compound; symmetry; system; functional; remark; result; observed
Y7NbV8O32; I-4; -; r2SCAN; -; average volume per atom 11.6 Å^3/atom; -
Ag2HgSiTeS3; Cm; (221) face; HSE06, as a correction to r2SCAN+rVV10; a learned potential puts a cut that couldn't be used 0.09 J/m² lower; "IP_HSE06 5.90 eV; HSE06 electron affinity of the most stable surface 4.69 eV"; -
WCr2; I4/mmm; -; r2SCAN; -; net magnetic moment μ 0.00 μB per atom; -
GdSb; Fm-3m; -; r2SCAN+rVV10; -; net magnetic moment μ 0.00 μB per atom; -
LaZrSb; P4/nmm; (001) face; r2SCAN; -; surface energy γ 0.67 J/m^2; -
CaMnGe2O6; C2/c; -; r2SCAN+U; -; bulk elastic modulus 101 GPa; -
TiS3; P21/m; -; HSE06; -; calculated energy band gap 1.09 eV; optical gap = 1.0 eV (rounded literature value)
Ca2Mn3O8; C2/m; (31-1) face; r2SCAN+U; -; NH3 adsorption energy (ΔE_ads) at a cationic metal or metalloid center -1.24 eV; -